Computed values

Formula, Symmetry, System, Functional, Remark, Result, measured
FeB₂, Pnma, "(210) face, non-spin-polarized", r²SCAN, -, surface energy 2.8 J/m2, -
Ba₃CrO₆, Cmc2₁, "(010) face, non-spin-polarized", r²SCAN, -, surface energy 0.3 J/m2, -
CsInH₄, I4₁/amd, -, r²SCAN, the crystal is unstable, mean energy to give off all its H2 0.20 eV per molecule, -
BiGeTe₃, R-3, -, r2SCAN+D4, -, energy of formation -0.2 eV/atom, -
CuPdS₂, P4₂/mmc, (101) face, r²SCAN, -, work function 5.8 eV, -
NaGaSi₂O₆ clinopyroxene, -, -, "a learned potential, quasi-harmonic to first order, on a structure that the potential relaxed and DFT didn't", -, mean linear thermal expansion at 300 K by a learned potential 6.6 10⁻⁶/K; mean linear thermal expansion from 300 to 1000 K by a learned potential 8.1 10⁻⁶/K; mean Grüneisen parameter at 300 K by a learned potential 0.97; thermal pressure coefficient at 300 K by a learned potential 2.55 MPa/K, "linear thermal expansion coefficient 7.27 10⁻⁶/K (single crystal, 295 K, single-crystal X-ray diffraction)"
CoInGe, Pnma, -, r²SCAN, -, theoretical band gap 0.0 eV, -
Ge₃P₄, P-43m, -, AFQMC on cohesion (with the RPA's size correction), -, cohesive energy by AFQMC 3.68 eV per atom; share of the cohesive energy that comes from correlation 57.4 %, -
Mn₂CoSi, I-4m2, -, r²SCAN, -, theoretical band gap 0.0 eV, -
Mg₃Ag₇Hg₂, P4/mmm, -, r²SCAN, -, net moment 0.0 μB/atom, -
Al3O3N, R-3m, -, r²SCAN, -, density 3.74 g/cm³; energy above competing phases 57 meV/atom; cohesive energy 6.21 eV/atom, "Al3O3N (cubic, Fd-3m): density 3.78 g/cm³ (calculated from lattice parameter)"
ZrTa₂C₃, Immm, -, r²SCAN, -, volume 12 Å³/atom, -
Bi₂Ru₂O₇, Fd-3m, -, r²SCAN, -, volume 13 Å³/atom, -
CrMn2B4, Immm, -, r²SCAN, -, volume 8 Å³/atom, -
LiCa2Si2, P4/mbm, -, r²SCAN, -, bulk modulus 43 GPa, -
O3-type NaCrO₂, -, -, r2SCAN+U, -, density 4.37 g/cm³; energy above competing phases -162 meV/atom, -
Ca₄IrO₆, R-3c, -, HSE, -, theoretical least direct gap 1.39 eV; density 5.31 g/cm³; energy above competing phases 22 meV/atom, -
Ca2NiTeO6, P21/c, transition: Néel, HSE06 fit to orders, -, mean-field Néel temperature by the fit to orders in HSE06 12 K; Curie-Weiss temperature by the fit to orders in HSE06 -26 K; magnon bandwidth by the fit to orders in HSE06 5 meV; magnon speed by the fit to orders in HSE06 3.2 km/s, -
Ag2HgGeSe4, I-42m, -, r²SCAN, -, energy of formation -0.2 eV/atom, -
NiAsO₃, R3, start: HSE06, spin-polarised G0W0 from HSE06, -, margin from the conduction edge up to the lowest empty d level by G0W0 from HSE06 0.54 eV, -
Ca₂NiAlO₅, Ima2, -, r²SCAN, -, shear modulus 67 GPa; Young's modulus 175 GPa, -
Tl3PaF8, Pm-3m, -, r²SCAN, -, energy of formation -3.0 eV/atom, -
Hf₃Ni₇, P-1, "(010) face, non-spin-polarized", r²SCAN, -, surface energy 2.4 J/m2, -
zinc blende GaN, -, -, derived from G0W0 from HSE06, -, widening of HSE06's gap by G0W0 0.65 eV, -